## PbSe (P63/mmc)
WC results
hole mass (harmonic mean over directions): 0.242 m_e
experiment: PbSe (halite, Fm-3m): hole mass 0.34 m_e

## C15 CaAl2 (Fd-3m)
rSCAN results
density of states within about 0.2 eV of the Fermi level: 0.434 states/eV per atom

## NaLiNb2Se6 (R32)
PW91 results
remark: doubtful
density of states within about 0.2 eV of the Fermi level: 0.210 states/eV per atom

## HfZr2O6 (I4/mmm)
HSE06@PBE results
calculated band gap: 5.45 eV

## Co3Ni2Si10 (R-3m)
r2SCAN meta-GGA results
calculated band gap: 0.00 eV

## IrCoAl2 (Fm-3m), +2% uniaxial strain along [111], other dimensions held
GGA-PBE results
calculated band gap: 0.00 eV

## ordered In0.5Ga0.5As (Cm), -1.2% uniaxial strain along [100]
GGA-PBE results
volume: 26.5 Å³ per atom

## NbSF2 (P4/mmm), -4.5% biaxial strain in the (001) plane
MS2 results
density of states within about 0.2 eV of the Fermi level: 0.385 states/eV per atom
mean Fermi velocity: 5.733 10⁵ m/s
energy relative to the unstrained cell: 80.47 meV/atom
mean in-plane stress, positive in tension: -16.43 GPa

## FeNiO2 (C2/m), -0.75% uniaxial strain along [010]
GGA-PBEsol results
lattice constant a: 5.358 Å
lattice constant b: 2.820 Å
lattice constant c: 5.002 Å
density: 6.721 g/cm³
mean distance to the nearest neighbour: 2.065 Å
shortest distance from Ni to its first shell of neighbours: 2.083 Å

## α-aluminum, at 8 GPa
revTPSS results
volume: 14.9 Å³ per atom
experiment: Al (Fm-3m) at ambient pressure: volume 16.41 Å³/atom (diffraction)

## Pb3MgS4 (R-3m)
GGA-PBEsol results
formation energy: -0.74 eV per atom

## thallium gallium diselenide (I222), +2% uniaxial strain along [010]
HSE06@PBE results
calculated band gap: 0.94 eV
experiment: unstrained TlGaSe2 (monoclinic, C2/c): band gap 1.95 eV (indirect)